First-principles data

- SiCl3 (R-3), +0.75% shear strain between [1-100] and [11-20]: r2SCAN+D3(BJ) (remark: doubtful) effective mass of electrons 1.43 m0
- CdGeK₂O₄ (I4̄): DFT-r2SCAN effective mass of electrons 0.41 m0
- γ-CuI: DFT-r2SCAN cell volume per atom 27.3 Å3/atom; vs experiment: volume = 27.74 Å³/atom (diffraction)
- Co₆NbNi₅ (Cmmm): SevenNet-l3i5 (machine-learned potential) (remark: without LO-TO splitting) highest phonon wavenumber at q = 0 (without LO–TO splitting) 296 cm-1